First-principles data

GW (G0W0@PBE) gives SSb2Te2 [R3m] (under an applied pressure of 1.5 GPa) (remark: doubtful: the step to a band edge, which was taken from another method's bands, may not hold here) a calculated band gap of 0.4 eV.
r²SCAN predicts that AlLaPb [I41md] has a calculated band gap of 0.0 eV.
Experiment gives Si0.8Ge0.2 (alloy, amorphous) an optical gap of 1.62 eV (film, hydrogenated (a-Si1-xGex:H), glow discharge). optB88-vdW gives GeSi4 [R-3m] (uniaxial strain ∥ [1-100]: +0.75%) a calculated band gap of 0.7 eV.
MS2 predicts that Co9TaTiW [P4mm] has a calculated band gap of 0.0 eV.
Experimentally, MgO4Zn3 (alloy, P63mc) has a band gap of 3.83 eV (film, optical absorption). HSE06@PBE gives MgO4Zn3 [P3m1] (biaxially strained by -3.6% in the (0001) plane, cell otherwise fixed) a calculated band gap of 3.1 eV.
Measurements on unstrained SnS1.25Se0.75 (alloy, P-3m1) find an optical gap of 1.71 eV (300 K, piezoreflectance). HSE06@PBE predicts that S5Se3Sn4 [P3m1] (biaxially strained by +2.4% in the (0001) plane, cell otherwise fixed) has a calculated band gap of 1.4 eV.
r2SCAN+rVV10 predicts that HfNbSi4Ti2 [Pmmm] ((001) plane strained biaxially by +2%) has a calculated band gap of 0.0 eV.
As measured, LiGaSe2 (Pna21) has a band gap of 3.13 eV (295 K, optical transmittance). r²SCAN gives lithium gallium selenide [Pmn21] a calculated band gap of 1.1 eV.
DFT-LDA predicts that AlBiO6Sr2 [Fm-3m] has a calculated band gap of 0.0 eV.
GGA-PBEsol predicts that Br6Cs2HgIn [P4/mmm] (at the lattice parameters of Cs2AuInBr6) has a calculated band gap of 0.0 eV.
GGA-PBE gives Cd2N4WZn [Pc] ((001) plane strained biaxially by -0.75%) a calculated band gap of 1.5 eV.
DFT-LDA gives PbCd3Se4 [Cm] (+1.2% biaxial strain in the (100) plane) a calculated band gap of 0.8 eV.
GGA-PBE predicts that Ba4HfO12Pb2Zr [P4/mmm] has a calculated band gap of 0.3 eV.
PBE0@PBE predicts that Mg6O12STe [R-3] has a calculated band gap of 5.7 eV.
revPBE predicts that W2MoSi6 [C2/m] (+1.5% biaxial strain in the (001) plane, other dimensions held) has a calculated band gap of 0.0 eV.
GW (G0W0@PBE) predicts that half-Heusler PdSnTi has a calculated band gap of 0.6 eV.
PBE0 predicts that Cd2SSe [Pmn21] has a calculated band gap of 2.4 eV.
GGA-PBE gives Ba2SnTiO6 [P4/mmm] a calculated band gap of 2.1 eV.
HSE06@PBE predicts that ClMg2P [R3m] has a calculated band gap of 1.0 eV.
PBE+D3(BJ) gives SbSe3 [P4/mmm] a calculated band gap of 0.0 eV.
HSE06@PBE gives AlAs3Ga2 [I-4m2] a calculated band gap of 1.3 eV.
rev-vdW-DF2 gives CdPbS2 [P-6m2] (at the lattice parameters of PbCdSe2) a calculated band gap of 0.0 eV.
GGA-PBE predicts that KLaO6Ti2 [Amm2] has a calculated band gap of 1.8 eV.
HSE predicts that a sheet of SnO2 has a calculated band gap of 4.4 eV.
HSE03 gives half-Heusler yttrium platinum bismuthide (uniaxial strain ∥ [001]: +1.6%) a calculated band gap of 0.0 eV.
GW (G0W0@PBE) gives Al2GaN4Y [P3m1] (uniaxial strain ∥ [0001]: -3%) a calculated band gap of 3.0 eV.
As measured, unstrained TaP (I41md) has a band gap of 0 eV (metallic, no gap). HSE gives tantalum phosphide [I41md] (uniaxial strain ∥ [100]: -4.5%) a calculated band gap of 0.0 eV.
AM05 predicts that InN3ScY [P3m1] has a calculated band gap of 1.1 eV.
HSE gives GeO4Si [Cmmm] (uniaxial strain ∥ [010]: +2%) a calculated band gap of 4.5 eV.
DFT-LDA predicts that GaInO6Y2 [P-6m2] (under +2.4% shear between [11-20] and [0001]) has a calculated band gap of 2.1 eV.
Measurements on Ga2Se3 (phase not stated) at ambient pressure find a band gap of 2.0 eV. PBE+D3 predicts that gallium(III) selenide [P6122] (under an applied pressure of 6 GPa) has a calculated band gap of 1.1 eV.
HSE gives GaIn2O6Sc [R3] ((0001) plane strained biaxially by -2.4%) a calculated band gap of 3.9 eV.